Calculated properties

tetragonal ordered Hf0.5Zr0.5O2 (space group No. 115) (+1.2% axial strain in the [001] direction) was studied in PBEsol, where its mean transverse strain equals -0.128 %.
hexagonal molybdenum tantalum nitride MoTaN2 (space group No. 187) was studied in PBE (remark: without LO-TO splitting), where its top optical phonon equals 594 cm⁻¹.
Within PBEsol, trigonal Al5BSb6 (space group No. 156) is found to have a bulk modulus of 57 GPa.
Experimentally, Li2CdPb (F-43m) has a volume of 19.97 Å³/atom (diffraction). Within r2SCAN, hexagonal Li-Cd-Pb compound Li2CdPb (space group No. 187) is found to have a volume of 21.9 Å³ per atom.